La2Be2GeO7 (P-421m): theory against experiment

Volume: calculated: HSE 12.13 Å³/atom; r²SCAN 12.2 Å³/atom | measured: 12.26 Å³/atom (diffraction)